Calculated properties

PET-OMat-S (machine-learned potential) gives Zr3Nb3C4 (P-3m1) (5 GPa) a mean atomic volume of 14 Å^3/atom.
DFT-PBE gives ordered Ga0.25In0.75N (Pmm2) a mean atomic volume of 14 Å^3/atom.
DFT-PBEsol predicts that YSb (P63/mmc) has a mean atomic volume of 30 Å^3/atom. When YSb (Fm-3m) is measured, the volume is 29.28 Å³/atom (diffraction).
DFT-PBEsol gives Mn9PtNi2 (P4/mmm) (remark: not the ground state) a mean atomic volume of 11 Å^3/atom.
PET-MAD-S 1.6 (machine-learned potential) predicts that Mg3Al2N4 (C2/c) has a mean atomic volume of 11 Å^3/atom.
PBE+D3 predicts that AgLiCl2 (R-3m) (uniaxial strain ∥ [0001]: +1%) has a mean atomic volume of 19 Å^3/atom.
DFT (r2SCAN) predicts that bcc iron has a mean atomic volume of 12 Å^3/atom. Experiment gives it a volume of 11.78 Å³/atom (298 K, diffraction).
SevenNet-0 (machine-learned potential) predicts that ordered Ta0.2Nb0.8N (R-3m) (4 GPa) has a mean atomic volume of 11 Å^3/atom.
DFT (LDA) predicts that GaAlO3 (R3c) has a mean atomic volume of 9 Å^3/atom.
PET-OMAD-S (machine-learned potential) predicts that CaMg2PBi (P3m1) has a mean atomic volume of 25 Å^3/atom.
DFT-PBE gives Pb2HfTiO6 (P4/mmm) a mean atomic volume of 13 Å^3/atom.
optB86b-vdW gives fcc titanium a mean atomic volume of 17 Å^3/atom. Measurements on Ti (P63/mmc) find a volume of 17.64 Å³/atom (diffraction).
DFT-PBE predicts that YGaAl4N6 (Cm) has a mean atomic volume of 12 Å^3/atom.
DFT-PBE gives V2Se8I (I422) (uniaxial strain ∥ [110]: +0.75%) a mean atomic volume of 27 Å^3/atom.
DFT-PBEsol gives Sn2NbTiO6 (I4mm) (+3% (001) biaxial strain) a mean atomic volume of 13 Å^3/atom.
DFT-PBE predicts that Bi2ScAlO6 (P4/mmm) (8 GPa) has a mean atomic volume of 12 Å^3/atom.